DFT results

## trigonal BaPdSbO6 (space group P312, no. 149)
SevenNet-0 (machine-learned potential) results
remark: without LO-TO splitting
highest Γ-point phonon frequency: 580 cm-1

## Ti2Co (space group I4/mcm)
r2SCAN results
remark: without LO-TO splitting
highest Γ-point phonon frequency: 295 cm-1

## rhombohedral gallium nitride (GaN) (space group R3m, no. 160), with the lattice vectors of AlN
r2SCAN results
remark: without LO-TO splitting
highest Γ-point phonon frequency: 800 cm-1
experiment: unstrained GaN (F-43m): highest zone-centre phonon = 552 cm⁻¹

## ScHfTi2P2 (space group I4mm)
PBEsol results
remark: without LO-TO splitting
highest Γ-point phonon frequency: 369 cm-1

## orthorhombic PNO (space group I212121, no. 24)
LDA results
remark: without LO-TO splitting
highest Γ-point phonon frequency: 1274 cm-1

## HgO (space group P3221), +1.5% biaxial strain in the (11-20) plane
r2SCAN+D3(BJ) results
remark: without LO-TO splitting
highest Γ-point phonon frequency: 600 cm-1

## rhombohedral Be3Zn2Se5 (space group R3m, no. 160)
PBEsol results
remark: without LO-TO splitting
highest Γ-point phonon frequency: 554 cm-1

## trigonal Cd3Se2Te (space group P3m1, no. 156), (0001) plane strained biaxially by +3%, remaining dimensions unchanged
PBEsol results
remark: without LO-TO splitting
highest Γ-point phonon frequency: 177 cm-1

## tetragonal YRe2Ga2C (space group P4/mmm, no. 123)
MACE-MPA-0 (machine-learned potential) results
remark: without LO-TO splitting
highest Γ-point phonon frequency: 465 cm-1

## BaMgGa3 (space group I-4m2)
PBEsol results
remark: without LO-TO splitting
highest Γ-point phonon frequency: 234 cm-1

## orthorhombic Pt2Ni2CuRu3 (space group Fmmm, no. 69), (001) plane strained biaxially by +2%, remaining dimensions unchanged
PET-MAD-S 1.6 (machine-learned potential) results
remark: without LO-TO splitting
highest Γ-point phonon frequency: 237 cm-1

## tetragonal NaAg4Cl5 (space group I4/mmm, no. 139), uniaxial strain ε = -0.75% along [001]
PBEsol results
remark: without LO-TO splitting
highest Γ-point phonon frequency: 201 cm-1

## monoclinic RbBiCl3F (space group Cm, no. 8)
r2SCAN results
remark: without LO-TO splitting
highest Γ-point phonon frequency: 272 cm-1

## monoclinic AlWN3 (space group P21/m, no. 11)
r2SCAN results
remark: without LO-TO splitting
highest Γ-point phonon frequency: 1009 cm-1

## ZrVSb (space group I4/mmm)
HSE06 results
remark: without LO-TO splitting
highest Γ-point phonon frequency: 295 cm-1

## La2Ir3Ge (space group R-3m)
PET-OMat-S (machine-learned potential) results
remark: without LO-TO splitting
highest Γ-point phonon frequency: 216 cm-1

## cubic Ni2CuSb (space group Fm-3m, no. 225)
MACE-MPA-0 (machine-learned potential) results
remark: without LO-TO splitting
highest Γ-point phonon frequency: 175 cm-1

## Ta4Se3S5 (space group Cm)
rVV10 results
remark: without LO-TO splitting
highest Γ-point phonon frequency: 339 cm-1

## Al3P2Sb (space group I-4m2), +1% uniaxial strain along [001]
PBEsol results
remark: without LO-TO splitting
highest Γ-point phonon frequency: 411 cm-1

## monoclinic VNb5N3 (space group Cm, no. 8)
PBEsol results
remark: without LO-TO splitting
highest Γ-point phonon frequency: 632 cm-1

## hexagonal calcium oxide (CaO) (space group P63/mmc, no. 194)
PBEsol results
remark: without LO-TO splitting
highest Γ-point phonon frequency: 522 cm-1
experiment: CaO (Fm-3m): highest zone-centre phonon = 311 cm⁻¹

## Sn2GePb5 (space group Cmm2), +3% biaxial strain in the (001) plane, other dimensions held
PBEsol results
remark: without LO-TO splitting
highest Γ-point phonon frequency: 168 cm-1

## orthorhombic PNS (space group I212121, no. 24)
PBEsol results
remark: without LO-TO splitting
highest Γ-point phonon frequency: 1101 cm-1

## rhombohedral Sc4Ga3N7 (space group R3m, no. 160), with the lattice vectors of Sc4In3N7
r2SCAN results
remark: without LO-TO splitting
highest Γ-point phonon frequency: 603 cm-1